With PBEsol, we obtain for Hf3C2O (C2/m) (wavelength: 633, thickness: 10) a minimum ħω_p over polarizations of 3.97 eV, a plasma frequency anisotropy ω_p,mid/ω_p,max along the principal axes of 0.71, a reflectivity R(λ = 633 nm) of 56 %, a quasi-static Q_LSPR (−ε_1/ε_2) at 633 nm of 0.66, a CIE 1976 lightness (L*) of 70 and an a* (CIE 1976 L*a*b*) of 11.

Calculations on lithium gallium diselenide (LiGaSe2) (I-42d) with strained cells' stresses (r2SCAN+rVV10) yield an AMSET input longitudinal modulus of 67 GPa.

Calculations on the (210) face of ordered InSb0.75As0.25 (P-43m) with r2SCAN+rVV10 yield a surface energy σ of 0.70 J/m².

Calculations on Lu4B3C4 (C2/m) with r2SCAN yield a plasma frequency anisotropy ω_p,mid/ω_p,max along the principal axes of 0.90, an integrated solar absorptance A_sol of an optically flat surface of 59 %, a visible light transmittance of a film 200 nm thick of 0.00 %, a quasi-static Q_LSPR (−ε_1/ε_2) at 555 nm of 0.00, a reflectivity R(λ = 555 nm) of 32 % and a 555 nm reflectivity contrast between light polarizations of 13 points.

Calculations on double perovskite ReMnCa2O6 (P2_1/c) with r2SCAN yield a formation energy of -2.51 eV per atom.

With r2SCAN, we obtain for monazite-type CaSO4 (P21/c) an average volume per atom of 11.9 Å³ per atom. When CaSO4 (Cmcm) is measured, the volume is 12.72 Å³/atom (diffraction).

Calculations on alpha-quartz-type ferric orthophosphate with Meep, on r2SCAN with the gap of HSE06 yield an extinction ratio of the wire-grid polarizer at 365 nm of 0.0 dB and a wire grid polariser transmission at 365 nm of 96 %.

With r2SCAN, we obtain for the (151) surface of FeSiB (Cmcm) a work function φ of 4.72 eV.

With a learned potential, harmonic, on a structure that the potential relaxed and DFT didn't, we obtain for Gd2SrO4 (Pnma) a lowest zone-center optical phonon frequency (MLIP, imaginary shown as negative) of 56 1/cm, a highest Γ-point phonon frequency without LO-TO splitting (machine-learning potential) of 580 1/cm, a lowest phonon frequency at cell-doubling wavevectors from a machine-learning potential (negative if imaginary) of 35 1/cm, a wavenumber of the largest imaginary mode from a machine-learned force field (written as negative, 0 if absent) of 0 1/cm, a maximum phonon frequency (machine-learning potential) of 585 1/cm and a mean phonon frequency ⟨ω⟩ (MLIP) of 265 1/cm.

Calculations on Bi2Ca2Se5 (P-3m1) with phonons at Γ and the response to a field (r2SCAN+rVV10) yield a total (electronic + ionic) dielectric constant passed to AMSET of 28.3 and an effective phonon energy for polar optical scattering of 21 meV.

Calculations on NdMgCu4 (F-43m) with r2SCAN, from the optical spectrum yield a Drude plasma energy ħω_p of 4.39 eV.

Calculations on ZnBa3O4 (Cmc2_1) with r2SCAN yield an average volume per atom of 19.5 Å³ per atom.

Calculations on Ir3Mg (Imm2) with r2SCAN yield a magnetic moment per atom of 0.00 μB per atom.

Calculations on HgAg2GeTe3Se (Cm) with HSE06 yield a magnetic moment per atom of 0.00 μB per atom.

Calculations on C36 Laves phase Ni2Mg with r2SCAN yield an average volume per atom of 12.8 Å³ per atom. When it is measured, the volume is 13.29 Å³/atom (diffraction).

Calculations on TiHgS2 (R-3m) with r2SCAN+rVV10 yield a theoretical density of 5.94 g/cm3, an energy relative to the most stable decomposition products of 46 meV per atom, an E_coh of 4.06 eV per atom and a density of states at the Fermi level of 0.27 per eV per atom.

With r2SCAN, we obtain for GaHf2Sb3 (P-4m2) a formation energy of -0.51 eV per atom.

Calculations on Ba2Lu2O5 (Ima2) with r2SCAN (remark: without LO-TO splitting) yield a highest phonon wavenumber at q = 0 (without LO–TO splitting) of 654 1/cm.

Calculations on Sc5Se6 (C2/m) with anisotropic Eliashberg theory in r2SCAN yield an anisotropic Eliashberg T_c (r2SCAN, with any spin-orbit correction) of 0.3 K.

Calculations on Ba2PrGaSe5 (Cmc21) with HSE06 (remark: without spin-orbit coupling) yield a m*_DOS,h (HSE06) of 0.97 m₀, a conduction-band DOS effective mass from HSE06 of 0.32 m₀, a p-type Fermi surface complexity factor calculated with the HSE06 hybrid functional of 1.7, a hole mass m_h along the lowest-mass direction with the HSE06 hybrid functional of 0.30 m₀, a maximum effective mass of holes over all directions with the HSE06 hybrid functional of 2.14 m₀ and a minimum vertical separation between the two highest valence bands near the VBM (HSE06) of 0.05 eV.

Calculations on the (1-12) face of NbTbEuCaO6 (P-1) with r2SCAN yield a surface energy σ of 1.20 J/m².

Calculations on SrIn2O4 (Pnma) with r2SCAN yield an ε_elec from r2SCAN of 4.18.

With r2SCAN+U, we obtain for K2WO4 (C2/m) a bulk modulus B of 33 GPa.

Calculations on CuGePSe (R3m) with r2SCAN yield a magnetic moment per atom of 0.00 μB per atom.